DFT results

[OFR2] MnFe2Pt [I4/mmm], on the lattice of MnFe2Ni (remark: doubtful): electronic DOS in a window of about ±0.2 eV centered on the Fermi energy = 0.875 states/eV per atom, Fermi-surface average of v_F = 3.096 10⁵ m/s, spin polarisation near the Fermi level = -8.21 %, maximum local spin moment = 2.327 Bohr magnetons
[r2SCAN+D4] wurtzite-derived Zn2PN3, +2% (010) biaxial strain: calculated bandgap = 2.9 eV [expt.: unstrained Zn2PN3 (Cmc21): band gap 3.8 eV (powder, 295 K, diffuse reflectance)]
[HSE06] Sc4O [Pm-3m]: lowest optical-branch frequency at the BZ center (negative for an imaginary mode) = 203.1 1/cm
[MACE-MPA-0+D3(BJ) (machine-learned potential)] CaPbCdO2Cl2 [Cm]: ΔH_f = -1.9 eV atom⁻¹
[PET-MAD-S 1.6 (machine-learned potential)] hexagonal Mg3BN3, -0.75% (0001) biaxial strain: E_strain = 0.938 meV per atom, average in-plane stress (tensile positive) = -1.628 GPa
[HSE06] Sr2NbO4 [I4/mmm], on the lattice of Ba2NbO4: calculated bandgap = 0.0 eV
[r2SCAN+D3(BJ)] LaHgHfSb3 [P21/m]: cell volume per atom = 27 Å³ per atom
[SCAN+rVV10] Pt5Zn [Cmmm]: electronic DOS in a window of about ±0.2 eV centered on the Fermi energy = 0.718 states/eV per atom